{"compound": "Ti2Nb3Ru5", "space_group": "P4/mmm", "method": "GGA-PBEsol", "bulk modulus [GPa]": 247}
{"compound": "NbOF2", "space_group": "P4/mmm", "method": "r²SCAN", "bulk modulus [GPa]": 144}
{"compound": "FeCo2Ir2ZnGa2", "space_group": "Fmm2", "method": "MACE-MPA-0 (machine-learned potential)", "bulk modulus [GPa]": 193}
{"compound": "AgZn2GaSe4", "space_group": "Pm", "method": "PET-OMat-S (machine-learned potential)", "bulk modulus [GPa]": 50}
{"compound": "Y5TiZn6", "space_group": "Immm", "method": "MACE-MPA-0 (machine-learned potential)", "bulk modulus [GPa]": 55}
{"compound": "Co2Pd2Cu", "space_group": "I4mm", "method": "EAM (force field)", "bulk modulus [GPa]": 164}
{"compound": "CoNi2InSb", "space_group": "P-6m2", "method": "GGA-PBEsol", "bulk modulus [GPa]": 147}
{"compound": "TiP", "space_group": "Fm-3m", "method": "BLYP", "bulk modulus [GPa]": 118}
{"compound": "CsCdInP2", "space_group": "C2/m", "method": "PET-MAD-S 1.6 (machine-learned potential)", "bulk modulus [GPa]": 29}
{"compound": "MgHfBi", "space_group": "P4/nmm", "method": "GGA-PBEsol", "bulk modulus [GPa]": 70}
{"compound": "Zr3Rh3Al2Ga", "space_group": "Amm2", "method": "MACE-MPA-0 (machine-learned potential)", "bulk modulus [GPa]": 140}
{"compound": "Ir7Sb", "space_group": "Fm-3m", "method": "PET-OMat-S (machine-learned potential)", "bulk modulus [GPa]": 298}
{"compound": "KLiHgAs", "space_group": "R3m", "method": "MACE-MPA-0 (machine-learned potential)", "bulk modulus [GPa]": 20}
{"compound": "Ga5P2AsSb2", "space_group": "Imm2", "method": "GGA-PBEsol", "bulk modulus [GPa]": 66}
{"compound": "AuZn5", "space_group": "P-62m", "method": "PET-MAD-S 1.6 (machine-learned potential)", "bulk modulus [GPa]": 91}
{"compound": "Pt5Rh3", "space_group": "R-3m", "method": "MACE-MPA-0 (machine-learned potential)", "bulk modulus [GPa]": 250}
{"compound": "Mg3STe2", "space_group": "Imm2", "method": "GGA-PBEsol", "bulk modulus [GPa]": 42}
{"compound": "Ta5Cr3", "space_group": "P4/mmm", "method": "PET-OMat-S (machine-learned potential)", "bulk modulus [GPa]": 206}
{"compound": "TiNi6Pb", "space_group": "P4/mmm", "method": "GGA-PBEsol", "bulk modulus [GPa]": 189}
{"compound": "WCoNi2Al4", "space_group": "P4/mmm", "method": "PET-OMat-S (machine-learned potential)", "remark": "doubtful: it relaxed to a cell whose proportions differ from the given one's by over 8%", "bulk modulus [GPa]": 163}
{"compound": "SrMnIn3", "space_group": "Pm-3m", "method": "SevenNet-l3i5 (machine-learned potential)", "bulk modulus [GPa]": 25}
{"compound": "ordered MgS0.5Te0.5", "space_group": "I-42d", "method": "r²SCAN", "bulk modulus [GPa]": 48}
{"compound": "SrZrO3", "space_group": "R-3", "method": "r²SCAN", "bulk modulus [GPa]": 125, "observed": "SrZrO3 (Pnma): bulk modulus 157 GPa (powder, quoted from McKnight et al. and Knight and Bull)"}
{"compound": "Li2ZnSn", "space_group": "F-43m", "method": "SevenNet-0 (machine-learned potential)", "bulk modulus [GPa]": 40}